DFT results

r²SCAN gives Ti4Al2CN (No. 164) an E_form of -1.0 eV/atom.
r²SCAN predicts that LiOsO2F2 (No. 18) has a largest altermagnetic band splitting of 0.60 eV, an average AM spin splitting of 0.136 eV and an altermagnetic (AM) stabilisation energy ΔE = min(E_non-AM) − min(EAM) of 0.0 meV per magnetic atom.
r²SCAN+U predicts that MoF4 (No. 65) has a mass per unit volume of 4.99 g/cm^3.
In experiments on SnBr2 (Pnma), the band gap is 3.4 eV (powder, 300 K, diffuse reflectance). r²SCAN+rVV10 predicts that SnBr2 (No. 31) has a calculated band gap Eg of 2.5 eV.
r²SCAN+U predicts that Sr3LaCo2O8 (Amm2) has an E_form of -2.5 eV/atom.
r²SCAN+U predicts that KWF7 (No. 146) has an E_form of -2.9 eV/atom.
HSE gives Al2Te5 (No. 12) a calculated band gap Eg of 1.4 eV.
rev-vdW-DF2 predicts that Pb2Bi2O4S (Cmmm) has a magnetization M of 0.0 Bohr magnetons per atom.
r²SCAN gives K3CaHP2O8 (C2/m) an E_form of -2.6 eV/atom.
r²SCAN gives TlInTeSe (No. 8) a high-frequency dielectric constant ε∞ (r2SCAN) of 9.04.
GGA-PBE gives LiBOF2 (No. 33) a mass per unit volume of 2.27 g/cm^3, a ΔE vs. competing phases of 26 meV atom⁻¹ and an E_coh per atom of 5.42 eV/atom.
r²SCAN predicts that KInAt4 (No. 52) has a magnetization M of 0.0 Bohr magnetons per atom.
GGA-PBE predicts that GdPtIn (No. 189) has a cell volume per atom of 23 Å³/atom.
r²SCAN gives K2RuNbO6 (No. 74) an E_form of -2.0 eV/atom.
Measurements on MnF3 (C2/c) find a density of 3.701 g/cm³ (monoclinic, VF3 type, powder, 291 K, X-ray diffraction). HSE gives MnF3 (C2/c) a calculated smallest direct gap of 2.38 eV and a mass per unit volume of 3.41 g/cm^3.
DD-RSH-CAM predicts that Na3Al(BO3)2 (No. 164) has a calculated difference between the lowest direct and fundamental band gaps (E_dir − Eg) in DD-RSH-CAM of 0.00 eV.
an optimally tuned hybrid (PBE-based, with a spin-orbit correction) predicts that BiAlO3 (No. 8) has an excess of the minimum direct energy gap over Eg as predicted by the optimally tuned hybrid of 0.45 eV.
r²SCAN predicts that GdBS3 (No. 2) has a magnetization M of 1.4 Bohr magnetons per atom.
r²SCAN gives NiNb2N2 (I4/mmm) an incompressibility of 292 GPa.
r²SCAN gives Mn2PdGe (No. 123) a cell volume per atom of 15 Å³/atom.
r²SCAN+rVV10 predicts that CuHgTeBr (No. 51) has an E_form of -0.3 eV/atom.
GGA-PBE predicts that Ru2HfSi (No. 139) (no spin) has a mass per unit volume of 11.46 g/cm^3 and an E_coh per atom of 6.86 eV/atom.
r²SCAN+U gives MnFe2O4 (No. 12) a calculated smallest direct gap of 1.30 eV.
r²SCAN+U predicts that CoGaAl2O6 (No. 146) (no spin) has a cell volume per atom of 9 Å³/atom.
r²SCAN+rVV10 predicts that Ruddlesden–Popper Ba3Zr2O7 has a calculated band gap Eg of 3.7 eV.
Experiment gives CrCl3 (R-3) an optical gap of 1.76 eV (single crystal, low-temperature absorbance). PBEsol+DMFT at 600 K, paramagnetic predicts that rhombohedral CrCl3 has a largest DMFT instantaneous on-site magnetic moment (z component) of 3.21 Bohr magnetons, a maximum single-axis long-lived local moment of the paramagnetic phase from DMFT of 3.0 Bohr magnetons and a DMFT band gap in the paramagnetic phase of 1.9 eV.
r²SCAN gives NpTc2 (No. 166) a mass per unit volume of 13.24 g/cm^3, a ΔE vs. competing phases of 33 meV atom⁻¹, an E_coh per atom of 5.65 eV/atom and a density of states at the Fermi level of 1.46 per eV per atom.
optB86b-vdW predicts that matlockite-type PbIF has a mass per unit volume of 7.38 g/cm^3 and a ΔE vs. competing phases of -19 meV atom⁻¹.
PBE0 predicts that Lu4B2O9 (No. 14) has a calculated smallest direct gap of 7.49 eV, a mass per unit volume of 8.44 g/cm^3 and a ΔE vs. competing phases of 37 meV atom⁻¹.
r²SCAN predicts that KAg4F4 (No. 65) has a mass per unit volume of 6.39 g/cm^3, a ΔE vs. competing phases of 0 meV atom⁻¹, an E_coh per atom of 3.21 eV/atom and a density of states at the Fermi level of 0.08 per eV per atom.
DD-r²SCANH predicts that Li4Si3O8 (I-4) has a calculated band gap Eg of 9.3 eV.
r²SCAN predicts that GdAuPb (No. 216) has a magnetization M of 0.0 Bohr magnetons per atom.